In4AlN5 (R3m) was studied in r2SCAN meta-GGA, where its ρ equals 6.338 g/cm³, its average nearest-neighbor distance equals 2.075 Å, its a equals 3.445 Å, its unit cell dimension c equals 42.54 Å and its N-site bond length averaged over the 4 nearest neighbours equals 2.117 Å.
Within DFT-LDA, Ni1 O6 Sr2 W1 (P4/mcc) (remark: not the ground state; doubtful: it includes the strain energy of another functional's geometry) is found to have a relative energy E_rel (reference: I4/m ordering) of 78.53 meV atom⁻¹.
Within PET-OMat-S (machine-learned potential), Ru2ZrN3 (I4/mmm) is found to have a softest optical mode frequency at q = 0 (negative if unstable) of -371.8 cm-1.
Within GW (G₀W₀@PBE), Al3 Ga1 N4 (Pm) is found to have a calculated smallest valence-to-conduction band gap at the same k-point of 5.031 eV. Experimentally, Al0.75Ga0.25N (alloy, wurtzite, P63mc) has a band gap of 5.25 eV (film, 300 K, deep-UV photoluminescence).